Calculated properties

Crystal & Symmetry & Case & measured & Theory & Average volume per atom [Å³/atom] \\
\hline
VC & #194 & started as wurtzite & VC (Fm-3m): volume 9.14 Å³/atom (diffraction) & PBE & 11 \\
NiHfGeSi & #6 & -1.2% biaxial strain in the (001) plane & - & PBE & 16 \\